| compound | space group | case | experimental value | method | remark | result |
|---|---|---|---|---|---|---|
| ZrRhAs | F4̄3m | (100) slab | - | HSE06, with the vacuum from r2SCAN+rVV10 | - | ionization energy I from DFT-HSE06 4.35 eV; electron affinity χ calculated with HSE06 2.61 eV |
| VW | Cmmm | (111) surface | - | r2SCAN+rVV10 | - | surface energy 3.44 J/m^2 |
| CaSbO2I | Cmcm | - | - | r2SCAN | - | electronic dielectric permittivity ε_el (r2SCAN meta-GGA) 4.76 |
| LaCuGa3 | I4mm | - | - | r2SCAN | - | ΔE_f -0.61 eV/atom |
| Zr2Ir | I4/mmm | - | - | PBE | - | mean atomic volume 19.4 Å³/atom |
| Ba₂SrTeO₆ | C2/m | - | - | r2SCAN | - | ΔE_f -2.56 eV/atom |
| Sr(PF₆)₂ | P4̄m2 | - | - | r2SCAN+rVV10 | - | hole polaron level depth (ε_pol − E_VBM) 5.58 eV; self-trapping energy E_ST of a hole 1.95 eV |
| CsMgI₃ | P6₃/mmc | - | - | r2SCAN+rVV10 | - | net magnetization 0.00 Bohr magnetons per atom |
| Rb₂SnO₂ | P2₁/c | - | - | r2SCAN+rVV10 | - | net magnetization 0.00 Bohr magnetons per atom |
| carbon in Al₃₄Ga₁₂In₂N₄₈ | - | - | - | HSE (32% exact exchange) with Kumagai-Oba charge correction | - | (+/−) transition level depth 0.959 eV; correlation energy (U) 0.0409 eV |
| LaCoSi | P4/nmm | - | - | PBEsol | - | mean atomic volume 19.1 Å³/atom |
| TbAl₂ | P6/mmm | - | - | r2SCAN | - | mean atomic volume 21.0 Å³/atom |
| SrYS₂ | R3̄m | - | - | r2SCAN | - | mean atomic volume 23.8 Å³/atom |
| Lu4Pd3 | P-3 | - | - | r2SCAN | - | net magnetization 0.00 Bohr magnetons per atom |
| LiScMg2 | Fm-3m | - | - | r2SCAN | - | mean atomic volume 22.0 Å³/atom |
| NbW (B₂) structure at a richness in tungsten of 0 | - | - | - | VASP (PBEsol) | - | avg. surface energy 2.32 J/m^2; work function spread 170 meV; average surface stress f 2.60 N/m |
| Pb(OH)₂ | P3̄m1 | - | - | r2SCAN+rVV10 | - | mean atomic volume 12.6 Å³/atom |
| CaScSi | I4/mmm | (001) surface | - | r2SCAN | - | electron work function 2.64 eV |
| TlBiP2S6 | P21 | - | band gap = 1.81 eV (optical) | HSE06+D3 | - | theoretical minimum direct energy gap 2.72 eV; calculated density 4.71 g/cm³; E_compound − E_competing phases -17 meV atom⁻¹ |
| LiBa₂MgSi₂ | P4̄m2 | - | - | PBE | - | net magnetization 0.00 Bohr magnetons per atom |
| four-coordinate vacancy next to Sc in HfO₂ (Δμ(O) = −1 eV) | - | - | - | VASP (PBEsol, Makov-Payne) | - | structural relaxation energy associated with the first electron 1.07 eV; correlation energy (U) 0.408 eV |
| NbSe₂Br₂ | C2/m | - | - | HSE06 | - | theoretical minimum direct energy gap 1.78 eV |
| double perovskite Ca₂AlNbO₆ | - | - | - | r2SCAN | - | mean atomic volume 11.1 Å³/atom |
| GaSe:Zn ([Zn] = 10^17.5 cm⁻³, growth temperature 700 °C, anion share 1) | - | - | - | VASP (PBEsol with hybrid band edges) | - | log₁₀ of the hole density in cm⁻³ 15.73; common logarithm of the solubility per cubic centimeter 17.24; supersaturation Δμ 0.0948 eV |
| ⅔ OH + ⅓ H on Si(111) at −1.7% strain | - | - | - | PBEsol | - | grafting energy (ΔE_graft) -0.348 eV per site |
| Hf₂Ti₅Al₁₃ | Pmm2 | - | - | r2SCAN | - | mean atomic volume 16.3 Å³/atom |
| DyNiB₄ | I4/mmm | Hᵢ defect | - | r2SCAN | 4f moments left out | E_bind (single H interstitial) 0.19 eV; relaxation volume Ω_rel of an interstitial hydrogen atom 2.1 Å3; change in total cell magnetisation on addition of one hydrogen atom 0.00 μB |
| GaP:Be ([Be] = 10^19.6 cm⁻³, growth temperature 1000 °C, anion share 0.69) | - | - | - | HSE (33% exact exchange) defect energies in mass action | - | log₁₀ of the hole density in cm⁻³ 19.51; compensating charge density (log10 of the value in cm⁻³) 18.55; supersaturation Δμ 0.288 eV |
| TlPd₂Te₃ | R3̄m | (0001) slab | - | r2SCAN+rVV10 | - | surface energy 0.22 J/m^2 |
| La₂O₂Te | I4/mmm | (103) slab | - | r2SCAN | - | surface energy 0.68 J/m^2 |
| LiZn₅SiP₉ | Pnma | - | - | r2SCAN | - | theoretical E_gap 0.23 eV |
| Y₄Co₂Ni₂Sn | Immm | - | - | r2SCAN | - | net magnetization 0.00 Bohr magnetons per atom |